When Ca2MgNP (space group P4/mmm) is calculated with PET-OMat-S (machine-learned potential), the frequency of the lowest Γ-point optical mode (negative values denote imaginary frequencies) is -49.94 1/cm. When 10H-silicon carbide (space group P3m1) (ε_biax = +1% in the (10-10) plane) is calculated with r2SCAN (remark: without LO-TO splitting), the highest phonon wavenumber at q = 0 (without LO–TO splitting) is 943 1/cm. Experiment gives unstrained SiC (3-layer polytype, F-43m) a highest zone-centre phonon of 795 cm⁻¹ (Raman).